compound & symmetry & method & volume V after geometry optimisation with a machine-learned force field [Å³ per atom] & E$_{f}$ (MLIP energies, MLIP-relaxed geometries) [eV/atom] & MLIP energy above competing phases (MLIP-relaxed structures) [meV/atom] & experiment \\
\hline
SrPt & Pm$\bar{3}$m, no. 221 & the learned potential PET-MAD, at its own relaxed structure and not DFT's & 24.46 & -0.788 & 101 & - \\
ZrOSe & Pnma, no. 62 & the learned potential PET-MAD, at its own relaxed structure and not DFT's & 16.74 & -2.556 & 110 & - \\
CaMg$_{2}$Al$_{20}$ & P4/nmm, no. 129 & the learned potential PET-MAD, at its own relaxed structure and not DFT's & 17.31 & -0.016 & 35 & - \\
AcTlGe & P3m1 & the learned potential PET-MAD, at its own relaxed structure and not DFT's & 30.03 & -0.495 & 72 & - \\
YCu$_{2}$As$_{2}$ & Cmcm, no. 63 & the learned potential PET-MAD, at its own relaxed structure and not DFT's & 17.26 & -0.713 & 46 & - \\
LiSc$_{2}$CF$_{2}$ & P$\bar{3}$m1, no. 164 & the learned potential PET-MAD, at its own relaxed structure and not DFT's & 11.71 & -2.251 & 81 & - \\
Ti2V6N7 & Fm-3m & the learned potential PET-OMATPES, at its own relaxed structure and not DFT's & 9.28 & -1.330 & 102 & - \\
PaIrZn & Pnma, no. 62 & the learned potential PET-MAD, at its own relaxed structure and not DFT's & 18.86 & -0.901 & -4 & - \\
V$_{3}$Cu$_{11}$Sb$_{2}$ & P4mm, no. 99 & the learned potential PET-OMATPES, at its own relaxed structure and not DFT's & 13.10 & 0.028 & 101 & - \\
K3BiO4 & I-42m & the learned potential PET-MAD, at its own relaxed structure and not DFT's & 22.99 & -1.368 & 79 & K3BiO4 (P-1): volume 18.71 Å³/atom (diffraction) \\